Simulation summary

At the r2SCAN level, Pt2Ni6GeSi7 in Pm (at a pressure of 10 GPa) shows a cell volume per atom of 12 Å3/atom.
At the PBE level, C54 titanium digermanide (shear strain of +3.6% between the [010] and [001] directions) shows a computed VBM–CBM gap of 0.0 eV. Measurements on unstrained TiGe2 (Fddd) find a band gap of 0 eV (metallic, no gap).
According to MACE-MPA-0+D3(BJ) (machine-learned potential), B1 lithium hydride (-3% (111) biaxial strain, out-of-plane dimension fixed) has a strain energy of 7.424 meV atom⁻¹ and an avg. in-plane stress (+ = tension) of -5.607 GPa.
According to PET-OMat-S (machine-learned potential), Pt2NiZn in C2/m (remark: without LO-TO splitting) has a highest Γ-point phonon frequency of 234 cm^-1.
At the MACE-MPA-0 (machine-learned potential) level, K2TaNbO6 in P4/mmm shows a cell volume per atom of 13 Å3/atom.
At the LAK level, an isolated sheet of B2PN (ε = +1.6% along the shortest lattice translation, zero transverse strain) shows a CBM depth below vacuum of 3.0 eV.
At the PBEsol level, rhombohedral Sb in R-3m (remark: doubtful) shows a density of states within about 0.4 eV of the Fermi energy of 0.184 states/eV per atom.
According to SevenNet-0+D3(BJ) (machine-learned potential), wurtzite magnesium telluride in P63mc (ε_biax = -1.2% in the (0001) plane) has a strain energy of 1.577 meV atom⁻¹ and an avg. in-plane stress (+ = tension) of -0.709 GPa.
At the r2SCAN level, cubic perovskite strontium tin oxide (at a pressure of 4 GPa) shows a cell volume per atom of 13 Å3/atom. In the lab, SrSnO3 (Pnma) at ambient pressure shows a volume of 13.13 Å³/atom (diffraction).
According to PBEsol, BaSrTi2O6 (BST 50/50) in P4/mmm has a me* of 0.55 m_0.
At the PET-OMAD-S (machine-learned potential) level, Ga4BAs5 in R3m shows a cell volume per atom of 21 Å3/atom.
At the PBE+U level, Ag2CoSi2O6 in Fdd2 shows a lattice parameter a of 7.773 Å, a lattice parameter b of 21.65 Å and a c lattice constant of 7.374 Å.
At the PBE level, YNbO4 (yttrium orthoniobate) in Cmmm (at a pressure of 12 GPa) shows a cell volume per atom of 13 Å3/atom. In the lab, YNbO4 (C2/c) at ambient pressure shows a volume of 12.36 Å³/atom (diffraction).
At the PBE level, Ga3NPAs in P3m1 shows a density of states within about 0.2 eV of the Fermi energy of 0.096 states/eV per atom.
At the r2SCAN level, ZrWSi2 in Pmmm (at 6 GPa) shows a density of states within about 0.2 eV of the Fermi energy of 0.508 states/eV per atom and an average Fermi velocity of 5.840 10⁵ m/s.
According to r2SCAN, an isolated sheet of W2MoS3Se3 (uniaxial strain of +1.2% in the sheet plane, transverse to the shortest primitive vector) (remark: doubtful) has a CBM depth below vacuum of 3.9 eV.
According to LDA, MnNiCl2Br2 in C2/m has a formation energy from the elements of -1.0 eV/atom.
At the PET-OMat-S (machine-learned potential) level, Nb4CrN5 in C2/m shows a lowest Γ-point phonon frequency excluding acoustic modes (imaginary reported as negative) of -39.86 cm^-1.
According to PBEsol, Li2TaNbO6 in R-3 (ε_biax = +2.4% in the (0001) plane) has a strain along the (0001) plane normal of -1.679 %.
At the PET-OMat-S (machine-learned potential) level, ordered Sn0.125Si0.875 in R3 shows a formation energy from the elements of 0.2 eV/atom.
According to PBE, SrTiO3 (strontium titanium trioxide) in Pm-3m (using the SrSnO3 cell parameters) has a computed VBM–CBM gap of 1.7 eV. Experimentally, unstrained SrTiO3 (cubic perovskite, Pm-3m) has a band gap of 3.2 eV.
At the PBEsol level, TaAs2 (tantalum diarsenide) in I4/mmm shows a Debye temperature ΘD from the average sound velocity of 373.7 K.
At the rev-vdW-DF2 level, Pb2Sb2O5 in P-3m1 shows a cell volume per atom of 17 Å3/atom.
At the PBE level, Cs6Cr2O5 in Cm (ε_[100] = -0.5%, uniaxial) shows a highest spin moment of any atom of 1.946 μB, a strain energy of 0.157 meV atom⁻¹ and a uniaxial stress (tension positive) of -0.198 GPa.